Computed values

C18H24N2O10S2 (No. 2) by HSE06 => calculated E_gap 3.95 eV
Mg14CoAlO16 (Pmmm) by HSE06 => calculated E_gap 2.16 eV
silver hexafluorotantalate (No. 132) by HSE06 => calculated E_gap 5.53 eV
Rb2MnNp2Te6 (No. 12) by r²SCAN+rVV10 => calculated E_gap 0.00 eV
Sn3Te3Se (No. 11) by HSE06 => calculated E_gap 0.00 eV
Na2PbF4 (No. 227) by HSE06 => calculated E_gap 5.47 eV
CsTiON (Pca21) by HSE06 => calculated E_gap 3.61 eV
FeCoAlSi (No. 47) by HSE06 => calculated E_gap 0.00 eV
Na2SrMgBi2 (No. 26) by HSE06 => calculated E_gap 0.47 eV
KNaLa2Br8 (P2/m) by HSE06 => calculated E_gap 4.76 eV
SrIr4In2Ge4 (No. 121) by HSE06 => calculated E_gap 0.45 eV [lab value: band gap 0.25 eV (optical)]
Na2C2O4N8·3H2O (No. 5) by HSE06 => calculated E_gap 2.91 eV